{"compound": "AsSSi", "space_group": "P-1, No. 2", "system": "isolated sheet, 1-layer", "method": "HSE06+D3", "calculated band gap E_g [eV]": 2.5}
{"compound": "Pd2Pt5Zn", "space_group": "I4/mmm, No. 139", "system": "Au_Pt center (next to 8 Pt and 4 Zn), site fraction 1/25", "method": "r2SCAN meta-GGA", "electronic DOS in a window of about ±0.4 eV centered on the Fermi energy [states/eV per atom]": 0.937}
{"compound": "ordered Ba0.75Sr0.25Au", "space_group": "Im-3m, No. 229", "system": "neutral Vac_Ba center, simulation box of 32 atoms", "method": "GGA-PBEsol", "electronic DOS in a window of about ±0.4 eV centered on the Fermi energy [states/eV per atom]": 0.675}
{"compound": "ordered GaP0.625Sb0.375", "space_group": "R3, No. 146", "system": "neutral P_Ga center (next to 2 P and 2 Sb), simulation box of 32 atoms", "method": "HSE06 hybrid DFT", "calculated gap between the highest occupied and lowest unoccupied levels [eV]": 0.103}
{"compound": "ordered Mg0.25Cd0.75S0.5Te0.5", "space_group": "Cm, No. 8", "method": "GGA-PBEsol", "remark": "doubtful", "one-third of the trace of the high-frequency dielectric tensor": 7.088, "long-wavelength index of refraction (isotropic average)": 2.662}
{"compound": "B4FeO7", "space_group": "Cmcm, No. 63", "system": "Mn_Fe center, site fraction 1/4", "method": "HSE06 hybrid DFT", "remark": "doubtful", "calculated largest energy gap near the Fermi level [eV]": 3.916}
{"compound": "Ir3Zr5", "space_group": "P6_3/mcm, No. 193", "system": "Ni_Ir center, site fraction 1/12", "method": "GGA-PBEsol", "electronic DOS in a window of about ±0.4 eV centered on the Fermi energy [states/eV per atom]": 0.881}
{"compound": "dicalcium cuprate", "space_group": "Immm, No. 71", "system": "(100) facet, thickness t = 8.1 Å", "method": "GGA-PBEsol", "electronic DOS in a window of about ±0.2 eV centered on the Fermi energy [states/eV per atom]": 0.235}
{"compound": "BaGaIrSr", "space_group": "R3m, No. 160", "system": "(11-20) facet, thickness t = 6.5 Å", "method": "GGA-PBEsol", "electronic DOS in a window of about ±0.2 eV centered on the Fermi energy [states/eV per atom]": 0.807}
{"compound": "LaIrSiP", "space_group": "P4/nmm", "system": "neutral P vacancy, 32-atom cell", "method": "r2SCAN meta-GGA", "avg. 1NN radial relaxation around the defect (+ outward, − inward) [angstrom]": -0.104, "largest atomic shift in the host crystal [angstrom]": 0.143}
{"compound": "La4Pt", "space_group": "I4/m, No. 87", "system": "neutral Vac_Pt center, Pt-rich case, periodic cell with 25 atoms", "method": "HSE06 hybrid DFT", "remark": "doubtful: it includes the strain energy of another functional's geometry", "defect formation energy [eV]": 2.7}
{"compound": "CoMoRu5", "space_group": "P3m1, No. 156", "system": "W_Mo center (next to 3 Co, 6 Mo and 3 Ru), W doping level: 16.7%", "method": "r2SCAN meta-GGA", "remark": "doubtful", "total magnetization of the cell [μB]": 8.852}
{"compound": "Hg2Te3Zn", "space_group": "P3m1, No. 156", "system": "(11-20) facet, thickness t = 9.0 Å", "method": "GGA-PBEsol", "ionisation energy [eV]": 5.0}
{"compound": "Ga3N2P", "space_group": "Imm2", "system": "(100) surface, 6.8 Å film", "method": "HSE06 hybrid DFT", "calculated band gap E_g [eV]": 2.5}
{"compound": "ordered Hg0.2Zn0.8S0.6Te0.4", "space_group": "Cm, No. 8", "method": "GGA-PBEsol", "electron band mass [m_e]": 0.09}
{"compound": "ordered BaSe0.5Te0.5", "space_group": "Pmmn, No. 59", "system": "(001) facet, thickness t = 9.6 Å", "method": "GGA-PBEsol", "ionisation energy [eV]": 4.1}
{"compound": "IrLa2O6Zn", "space_group": "P2_1/c, No. 14", "method": "r2SCAN meta-GGA", "largest local spin magnetic moment μ_spin [μB]": 0.533, "measured": "ordered moment = 0.87 μB (monoclinic double perovskite, for Ir, 1.8 K, neutron powder diffraction)"}
{"compound": "BaBr3Rb", "space_group": "Pmmn, No. 59", "method": "PBEsol+D3(BJ)", "remark": "doubtful", "hole effective mass m_h* harmonically averaged over directions [m_e]": 3.008}
{"compound": "ordered EuZn2Si0.5Ge1.5", "space_group": "Amm2, No. 38", "method": "HSE06 hybrid DFT", "calculated band gap E_g [eV]": 0.0}
{"compound": "Ag2BaS2Se2Sn", "space_group": "C2, No. 5", "method": "r2SCAN+SOC", "remark": "doubtful: it includes the strain energy of another functional's geometry", "formation energy per atom [eV per atom]": -0.9}
{"compound": "CMoN2Nb2", "space_group": "P3m1, No. 156", "system": "Sb_Nb center (next to 3 C and 3 N), site fraction 1/8", "method": "GGA-PBEsol", "substitutional energy [eV]": 5.0}
{"compound": "SrMnRhGe2", "system": "(100) film, about 8 Å thick, with Cu for the outermost Mn", "method": "HSE06 hybrid DFT", "electronic DOS in a window of about ±0.2 eV centered on the Fermi energy [states/eV per atom]": 0.372, "DOS spin polarization near E_F [%]": 9.47, "largest local spin magnetic moment μ_spin [μB]": 3.897}
{"compound": "B2O9S2", "space_group": "C2, No. 5", "system": "isolated sheet, 2L", "method": "DFT-LDA", "ionisation energy [eV]": 9.3}
{"compound": "chrome carbide", "space_group": "Cmcm, No. 63", "system": "Co_Cr center (site 1 of 2), site fraction 1/18", "method": "r2SCAN meta-GGA", "substitutional energy [eV]": 0.6}
{"compound": "Mg2Ni3Sc3", "space_group": "P6_3/mcm, No. 193", "system": "neutral Vac_Mg center, simulation box of 32 atoms", "method": "vdW-DF3-opt1", "electronic DOS in a window of about ±0.4 eV centered on the Fermi energy [states/eV per atom]": 0.797}
{"compound": "CuGaHfSc", "space_group": "F-43m, No. 216", "system": "(110) facet, thickness t = 6.9 Å", "method": "GGA-PBEsol", "work function [eV]": 4.0}
{"compound": "Ga7AlAs8", "space_group": "Cmm2", "method": "r2SCAN meta-GGA", "a-axis lattice constant [angstrom]": 8.014, "lattice parameter b [angstrom]": 16.04, "cell parameter along the c axis [angstrom]": 5.666}
{"compound": "ordered HgSe0.2Te0.8", "space_group": "I-4, No. 82", "system": "(100) facet, thickness t = 15.3 Å", "method": "GGA-PBEsol", "ionisation energy [eV]": 5.1}
{"compound": "ordered Cd0.5Zn0.5S0.375Se0.625", "space_group": "P3m1, No. 156", "method": "PET-MAD-S 1.6 (machine-learned potential)", "elastic stiffness constant C44 [GPa]": 16.61, "Poisson's ratio (Voigt–Reuss–Hill average)": 0.342}
{"compound": "Co2In4Sc3", "space_group": "P-6, No. 174", "system": "neutral Sc_In center (10-fold site), supercell size: 27 atoms, reference: pure elements", "method": "GGA-PBEsol", "defect formation energy [eV]": 0.0}
{"compound": "Al2Ru", "space_group": "I4/mmm, No. 139", "system": "(001) facet, thickness t = 16.8 Å", "method": "revTPSS", "surface energy γ [J m-2]": 1.9}
{"compound": "HgPF6Br", "space_group": "P1", "system": "sheet, 1 layer", "method": "vdW-DF3-opt2", "remark": "doubtful", "EA [eV]": 7.8}